Computed values

Formula & Symmetry & Case & Functional & Volume [Å³ per atom] & experiment \\
\hline
trigonal RuCoNiSi$_6$ & P3m1, no. 156 & at 4.5 GPa & optB86b-vdW & 13.3 & - \\
wurtzite InAs & - & - & PBE & 29.6 & InAs (F-43m): volume 27.79 Å³/atom (diffraction) \\